rutile-type SiO2, P = 5 GPa; DFT-PBE; elastic constant C33: 717.8 GPa; elastic constant C44: 237.9 GPa [experiment: SiO2 (stishovite (rutile structure), P42/mnm) at ambient pressure: C44 252 GPa (298 K); SiO2 (stishovite, P42/mnm) at ambient pressure: C33 775 GPa (Brillouin scattering)]
molybdenum telluride MoTe2, 2D sheet; DFT-PBE (remark: without LO-TO splitting); highest zone-center phonon frequency: 285 cm⁻¹
hexagonal yttrium cobalt boride YCo4B (space group P6/mmm); MACE-MPA-0 (machine-learned potential); volume: 12.4 Å³ per atom [experiment: volume 12.54 Å³/atom (diffraction)]
cubic GeS2 (space group Pa-3); PBE+D3(BJ); density of states within about 0.4 eV of the Fermi level: 0.399 states/eV per atom; shear modulus (Hill average): 21.69 GPa; Young's modulus (Hill average): 59.92 GPa; energy relative to the I-42d structure: 325.5 meV/atom; Poisson's ratio (Hill average): 0.382 [experiment: GeS2 (amorphous): shear modulus 8.9 GPa, Young's modulus 20 GPa]
cubic intermetallic Y12Fe6Pb (space group Im-3); DFT-PBE; net magnetic moment: 0.31 μB per atom
cubic CaF2, fixed CdF2 cell; DFT-PBE; mean distance to the nearest neighbour: 2.377 Å; mean distance from the Ca site to its 8 nearest neighbours: 2.377 Å
tetragonal strontium ruthenium titanium oxide Sr2RuTiO6 (space group P4/mmm), P = 8 GPa; vdW-DF-cx (remark: doubtful); net magnetic moment: 0.04 μB per atom
hexagonal WNbS2Te2 (space group P-6m2); DFT (LDA) (remark: doubtful: it includes the strain energy of another functional's geometry); formation energy: -0.62 eV per atom
orthorhombic niobium titanium oxide NbTi3O8 (space group Immm); DFT-PBE (remark: doubtful: the average over energy may be far from the value at the Fermi level itself, and can even change the other way); density of states within about 0.4 eV of the Fermi level: 0.356 states/eV per atom
trigonal SnPt2S3Se3 (space group P3m1); MACE-MPA-0 (machine-learned potential) (remark: doubtful: it includes the strain energy of another functional's geometry); formation energy: -0.31 eV per atom
orthorhombic Mg3B2Se6 (space group Pnnm); PBE+D3; calculated band gap: 1.37 eV
orthorhombic intermetallic AuAg2Bi2 (space group Cmce), -2.4% equibiaxial strain in (100); PET-OMAD-S (machine-learned potential); volume: 22.0 Å³ per atom
cubic niobium carbide NbC (space group F-43m); DFT (LDA); volume: 13.7 Å³ per atom [experiment: NbC (Fm-3m): volume 11.16 Å³/atom (diffraction)]
InAlP2 (space group P3m1), on the lattice of InGaP2; DFT-PBE; mean distance to the nearest neighbour: 2.450 Å; mean distance from the Al site to its 4 nearest neighbours: 2.435 Å
rhombohedral scandium yttrium oxide ScYO3 (space group R3c); DFT-PBE; calculated band gap: 4.53 eV [experiment: ScYO3 (amorphous): band gap 6.0 eV (film)]
GeSi3O8 (space group C2/m); DFT-r2SCAN; hole mass (harmonic mean over directions): 1.244 m_e
SrHfO3 (space group Cmcm); DFT-PBE; lattice constant a: 8.194 Å; lattice constant b: 8.278 Å; lattice constant c: 8.248 Å; density: 7.458 g/cm³; mean distance to the nearest neighbour: 2.198 Å [experiment: SrHfO3 (orthorhombic perovskite, Pnma): density 7.6 g/cm³]
orthorhombic scandium tantalum oxide ScTaO4 (space group Cmc21), +2.4% uniaxial deformation along [100]; MACE-MPA-0+D3(BJ) (machine-learned potential); energy relative to the unstrained cell: 3.879 meV/atom; uniaxial stress, positive in tension: 4.212 GPa
trigonal InB2Sb3 (space group P3m1); rev-vdW-DF2; calculated band gap: 0.00 eV
fcc Al; vdW-DF-C09; bulk modulus: 79 GPa [experiment: bulk modulus 70 GPa (approximate)]
tetragonal manganese selenide Mn3Se2 (space group P4mm), [100]–[001] shear strain: +2.25%; DFT-PBEsol; density of states within about 0.2 eV of the Fermi level: 0.766 states/eV per atom; spin polarisation near the Fermi level: -29.76 %; largest spin moment on one atom: 2.492 μB; energy relative to the unstrained cell: 0.997 meV/atom; shear stress: 0.934 GPa
NiAs-type CrTe, -2% equibiaxial strain in (0001); SevenNet-0 (machine-learned potential); volume: 22.9 Å³ per atom [experiment: unstrained CrTe (P63/mmc): volume 21.31 Å³/atom (diffraction)]
tetragonal cobalt nickel silicide CoNi3Si8 (space group P4/mmm); DFT-r2SCAN; density of states within about 0.4 eV of the Fermi level: 0.180 states/eV per atom
LiAg3Cl2Br2 (space group P4mm), +2% uniaxial strain along [100], other dimensions held; DFT-PBE; mean distance to the nearest neighbour: 2.699 Å; shortest distance from Cl to its first shell of neighbours: 2.448 Å; longest distance from Cl to its first shell of neighbours: 2.875 Å